{"formula": "rock-salt ScN", "sg": "Fm-3m", "xc": "PBEsol", "lattice constant a [Å]": 4.473, "density [g/cm³]": 4.377, "mean distance to the nearest neighbour [Å]": 2.236, "measured": "a = 4.44 Å (diffraction), density 4.21 g/cm³ (cubic, theoretical (fully dense) density)"}
{"formula": "TiCd", "sg": "#129", "case": "+2% biaxial strain parallel to (001)", "xc": "PBEsol", "lattice constant a [Å]": 2.921, "lattice constant c [Å]": 8.670, "density [g/cm³]": 7.196, "mean distance to the nearest neighbour [Å]": 2.869, "shortest distance from Cd to its first shell of neighbours [Å]": 2.921, "longest distance from Cd to its first shell of neighbours [Å]": 3.088, "measured": "unstrained TiCd (B11, P4/nmm): a = 2.904, c = 8.954 Å"}